## La3NOSeS (Cm)
SevenNet-0 (machine-learned potential) results
bulk modulus K: 44 GPa

## Li3CuCl4 (No. 160)
LDA results
bulk modulus K: 39 GPa

## BaTi2O5 (Pmmn)
PBEsol results
bulk modulus K: 63 GPa

## Na2La2SSe3 (No. 156)
SevenNet-0+D3(BJ) (machine-learned potential) results
bulk modulus K: 35 GPa

## MgLaCuP2 (P3m1)
r2SCAN results
bulk modulus K: 82 GPa

## MgScIrPt (P4mm)
PET-MAD-S 1.6 (machine-learned potential) results
bulk modulus K: 146 GPa

## Sr2Pb3GeSb3As (No. 8)
MACE-MPA-0 (machine-learned potential) results
bulk modulus K: 30 GPa

## TaMoPt4 (No. 47)
PET-MAD-S 1.6 (machine-learned potential) results
bulk modulus K: 232 GPa

## Cs2LiInI4 (No. 10)
PBEsol results
bulk modulus K: 14 GPa

## ScPt2Ni (No. 123)
PBEsol results
bulk modulus K: 206 GPa

## RbCO3 (No. 167)
HSE06 results
bulk modulus K: 14 GPa

## CsYTlInI6 (No. 146)
PET-OMat-S (machine-learned potential) results
bulk modulus K: 9 GPa

## molybdenum diphosphide (No. 12)
HISS results
bulk modulus K: 214 GPa
expt.: MoP2 (Cmc21): bulk modulus = 238 GPa (equation-of-state fit to compression data)

## CdZn4S4Se (No. 119)
PBEsol results
bulk modulus K: 72 GPa

## Li2YGaTe4 (No. 82)
PBEsol results
bulk modulus K: 26 GPa

## Ti8CO (No. 225)
HSEsol results
bulk modulus K: 175 GPa

## HfCu2Si2 (I4/mmm)
PBEsol results
bulk modulus K: 162 GPa

## Al2S2Se (No. 44)
PET-OMAD-S (machine-learned potential) results
bulk modulus K: 35 GPa

## gallium niobate (No. 216)
PBEsol results
bulk modulus K: 91 GPa

## MgZnSiS4 (No. 74)
PET-OMat-S (machine-learned potential) results
bulk modulus K: 79 GPa

## CuAgHgSiTe4 (I-4)
PET-OMat-S (machine-learned potential) results
bulk modulus K: 42 GPa

## Mn2CoAl (No. 99)
MACE-MPA-0 (machine-learned potential) results
bulk modulus K: 127 GPa

## CaZn3Al4 (No. 123)
PBEsol results
bulk modulus K: 70 GPa

## CsRbNaIrCl6 (No. 216)
vdW-DF3-opt2 results
bulk modulus K: 29 GPa